DFT results

DFT (PBEsol) run on Hf₃Ta₂ in P3m1, #156 finished: density of states N(E) averaged over approximately EF ± 0.2 eV = 1.356 states/eV per atom
DFT (PBE) run on Hf₂Ti₂NbN₅ in Cm, #8, +1% uniaxial strain along [001] finished: density of states N(E) averaged over approximately EF ± 0.2 eV = 0.314 states/eV per atom
DFT (PBEsol) run on PdAg₃ in I4/mmm, #139, +3% uniaxial strain along [001], other dimensions held finished: density of states N(E) averaged over approximately EF ± 0.2 eV = 0.308 states/eV per atom, average vF = 9.617 10⁵ m/s
DFT-LDA run on zirconium monosulfide in P4/nmm, #129 finished: density of states N(E) averaged over approximately EF ± 0.2 eV = 0.573 states/eV per atom, average vF = 5.973 10⁵ m/s
DFT (r2SCAN) run on B2 ruthenium monoaluminide, at 12 GPa finished: density of states N(E) averaged over approximately EF ± 0.2 eV = 0.706 states/eV per atom, average vF = 6.149 10⁵ m/s, Tm = 3181 K; vs observed: RuAl (Pm-3m) at ambient pressure: melting point = 2333 K
DFT (r2SCAN) run on RbBiRu2O6 in P4/mmm finished: density of states N(E) averaged over approximately EF ± 0.2 eV = 0.416 states/eV per atom
DFT (r2SCAN) run on Ag₂Sb₂O₃Se₃ in R3, #146, at 4 GPa finished: density of states N(E) averaged over approximately EF ± 0.2 eV = 0.080 states/eV per atom
DFT (PBEsol) run on HfZrMo4 in F-43m, at 10 GPa finished: density of states N(E) averaged over approximately EF ± 0.2 eV = 0.529 states/eV per atom